DFT results

We ran MS-B86bl on V2MoC2 in Cmc21 (on the lattice of V2CrC2) and found that its N(E) within ~0.2 eV of E_F is 0.522 states/eV per atom.

We ran HISS on W3Au in Pm-3n (uniaxially strained by -1.6% along [111]) and found that its uniaxial stress σ (positive in tension) is 0.818 GPa.

When Mg7NiO8 in P4/mmm is calculated with OFR2, the magnetization M is 0.1 Bohr magnetons per atom.

We ran SCAN on half-Heusler YNiSb (under biaxial strain of +0.8% in the (001) plane) and found that its calculated electronic band gap is 0.4 eV.

We ran DFT-PBEsol on Cd3SnS3Te in Amm2 and found that its optical reflectance for 589 nm light is 35.33 %, its refractive index n (λ = 589 nm) is 3.319, its absorption index k at 589 nm is 1.368, its refractive index n (λ = 193 nm) is 1.179 and its absorption index k at 193 nm is 1.857.

When BaNi4O8 in R-3m is calculated with AM05, the calculated electronic band gap is 0.0 eV.

When NbFe2Ni5 in I4/mmm (in the CrFe2Ni5 lattice) is calculated with DFT-PBEsol, the magnetization M is 0.8 Bohr magnetons per atom.

When CrNi3 in Pmmn is calculated with PET-OMat-S (machine-learned potential), the bulk modulus is 181 GPa.

When Mg3HgTeSe3 in Ima2 is calculated with PET-OMat-S (machine-learned potential), the VRH shear modulus G is 14.25 GPa, the Young's modulus (Voigt–Reuss–Hill average) is 38.29 GPa, the max. Γ phonon freq. (computed cell) is 298.1 1/cm, the ΔE relative to the R3m configuration is 3.243 meV/atom, the Hill-averaged Poisson ratio is 0.343 and the longitudinal wave speed c_L in a polycrystal is 3.649 km s⁻¹.

We ran DFT-PBEsol on NaCaIrH6 in P4/nmm (under biaxial strain of +1.6% in the (001) plane) and found that its strain-induced change in total energy is 1.450 meV/atom and its mean in-plane normal stress in the tension-positive convention is 1.437 GPa.

When Hf2Nb2C3 in C2/m is calculated with PET-MAD-S 1.6 (machine-learned potential), the bulk modulus is 194 GPa.

We ran DFT (r2SCAN) on VRuNiSi3 in R3m and found that its D_calc is 5.746 g/cm3, its ⟨d_NN⟩ is 2.368 Å, its unit-cell edge length a is 3.860 Å, its lattice constant c is 19.82 Å and its mean distance d_avg of the 10 nearest atoms from the V site is 2.597 Å.

When zincblende MgTe (at p = 1.5 GPa) is calculated with WC, the calculated direct gap E_g,dir is 2.458 eV. In experiments on MgTe (F-43m) at ambient pressure, the band gap is 3.5 eV (quoted in the Experimental column of Table 1).

When CdZnGeSe4 in I-4 (under biaxial strain of -1.5% in the (001) plane) is calculated with DFT-PBEsol, the strain-induced change in total energy is 3.003 meV/atom and the mean in-plane normal stress in the tension-positive convention is -1.238 GPa.

We ran MACE-MPA-0 (machine-learned potential) on Sc2IrCoGa4 in Amm2 and found that its heat of formation is -0.7 eV per atom.

We ran SCAN+rVV10 on MgV2S4 in Fd-3m (moments aligned in the same direction) and found that its highest spin moment of any atom is 1.896 μB.